DFT results

Formula  Space group  Case  Functional  Remark  Result  observed
monoclinic NaFeF<sub>4</sub> (sodium tetrafluoroferrate)  P2<sub>1</sub>/c, #14  -  PBEsol+DMFT at 600 K, paramagnetic  -  largest instantaneous local moment along one axis by DMFT 4.83 μB; paramagnet's largest lasting local moment along one axis by DMFT 4.81 μB; gap of the paramagnet by DMFT 5.9 eV  -
stannite CuZn<sub>2</sub>InSe<sub>4</sub>  -  -  r²SCAN+rVV10  -  energy of formation -0.7 eV/atom  -
orthorhombic TaWB<sub>2</sub>  Amm2, #38  -  r2SCAN  -  volume 11 Å³/atom  -
K2NiH5  P4/mmm  -  r2SCAN  -  density 2.06 g/cm³; energy above competing phases 19 meV/atom; cohesive energy 2.51 eV/atom  -
PbNiF6  R-3  -  r²SCAN+U  -  bulk modulus 32 GPa  -
WIr2  Pnma  -  r2SCAN  -  volume 15 Å³/atom  -
monoclinic Fe<sub>3</sub>Ir<sub>8</sub>  C2/m, #12  -  r2SCAN  -  shear modulus 163 GPa; Young's modulus 415 GPa  -
hexagonal CoTe (cobalt(II) telluride)  P6<sub>3</sub>/mmc, #194  -  r2SCAN  -  computed band gap 0.0 eV  -
orthorhombic HfZr<sub>2</sub>N<sub>4</sub>  Pnma, #62  -  HSE06  -  computed least direct gap 2.02 eV; density 8.12 g/cm³; energy above competing phases -4 meV/atom  -
SrH2Cl4  Fdd2  -  AFQMC on cohesion (against r²SCAN+rVV10)  -  correction by AFQMC to the cohesive energy -0.03 eV per atom  -
post-perovskite CaPtO<sub>3</sub> (0 0 1) surface  -  -  r2SCAN  -  surface energy 1.7 J/m2  -
monoclinic double perovskite Sr<sub>2</sub>CaMoO<sub>6</sub>  -  -  HSE06  -  computed least direct gap 3.82 eV  band gap = 2.7 eV (powder, diffuse reflectance)
tetragonal Ba<sub>5</sub>Bi<sub>3</sub>O  I4/mcm, #140  -  r²SCAN+rVV10  -  density 6.40 g/cm³; energy above competing phases 4 meV/atom; cohesive energy 3.99 eV/atom  -
chalcopyrite lithium gallium telluride  -  temperature: 800  PET-MAD  -  difference between the largest and the smallest expansion along the cell's axes, from 300 K to 800 K, in dynamics under a universal potential 43.4 10⁻⁶/K  -
quaternary Heusler MnCoNiSn  F-43m  -  r2SCAN  -  density 8.78 g/cm³; energy above competing phases -15 meV/atom; cohesive energy 4.16 eV/atom; states at Fermi level 0.21 per eV per atom  -
Zn4TeSe3  I-42m  -  r2SCAN  -  bulk modulus 61 GPa  -
InSiS3  P-31m  -  HSE06  -  computed band gap 2.6 eV  -
rhombohedral TlNiP<sub>3</sub>O<sub>9</sub>  R3, #146  -  r²SCAN+U  the magnetic order is undecided  largest atomic moment 1.75 μB; magnetisation 0.11 T; lead of parallel spins over the best other order 0.0 meV per magnetic atom  -
orthorhombic Mn<sub>2</sub>CoIn  Imm2, #44  -  r2SCAN  -  bulk modulus 99 GPa  -
NaI3O8  P-4  -  r2SCAN  -  density 4.61 g/cm³; energy above competing phases -16 meV/atom; cohesive energy 2.84 eV/atom  -
C15 YFe<sub>2</sub>  -  -  r2SCAN  -  energy of formation 0.0 eV/atom  -
hexagonal AlB<sub>2</sub> (aluminum diboride)  P6/mmm, #191  -  r2SCAN  -  energy of formation 0.0 eV/atom  formation enthalpy = -16 kcal/mol (298 K)
Cs2LiVO4  Cmc21  -  r²SCAN+rVV10  -  net moment 0.0 μB/atom  -
tetragonal Ba<sub>3</sub>In<sub>2</sub>O<sub>6</sub>  I4/mmm, #139  -  r2SCAN  -  bulk modulus 100 GPa  -